We ran GGA-PBE on B2 ScCu and found that its E_form is -0.3 eV per atom. We ran r2SCAN with spin-orbit coupling on iridium triantimonide (IrSb₃) in Im3̄, #204 (at the r2SCAN geometry) and found that its calculated bandgap is 0.4 eV. Measurements on CuAlS2 (I-42d) find a volume of 18.38 Å³/atom (diffraction). We ran r2SCAN-L on chalcopyrite copper aluminum disulfide in I4̄2d, #122 and found that its average volume per atom is 18 Å3/atom. In the lab, CuP2 (P21/c) shows a volume of 16.14 Å³/atom (diffraction). When copper diphosphide (CuP₂) in P2₁/c, #14 is calculated with HSEsol, the average volume per atom is 16 Å3/atom. When Nb₂AlC MAX phase in P6₃/mmc, #194 is calculated with revPBE (remark: without LO-TO splitting), the highest-frequency Γ mode without LO–TO splitting is 626 cm⁻¹. Experimentally, KHF2 (I4/mcm) has a formation enthalpy of -927.8 kJ/mol (298.15 K, evaluated thermochemical table). When alpha-potassium bifluoride is calculated with r²SCAN, the E_form is -2.4 eV per atom. Experimentally, CeB6 (Pm-3m) has a formation enthalpy of -351.6 kJ/mol (298 K). When cerium hexaboride (CeB₆) in Pm3̄m, #221 is calculated with DFT-LDA, the E_form is -0.5 eV per atom. When CeRu4Sb12 in Im-3 is calculated with GGA-PBE, the spin moment per Ce atom is 0.65 Bohr magnetons.